Compound; Space group; Case; experiment; Theory; Remark; Result
LaLuO3; P3m1; -; -; DFT (PBEsol); -; electron effective mass 1.07 m_0
In2SSe; P63mc; at 1 gigapascals; -; PBE+D3(BJ); -; volume 27.0 Å³ per atom
Cu2GaInO4; P-3m1; -; -; DFT (r2SCAN); without LO-TO splitting; highest optical phonon frequency at Γ 742 cm-1
Ba2O6TiZr; Fm-3m; -; Ba2O6TiZr (alloy, Pm-3m): band gap = 3.3 eV (diffuse reflectance); DFT (PBEsol); -; computed electronic band gap 2.25 eV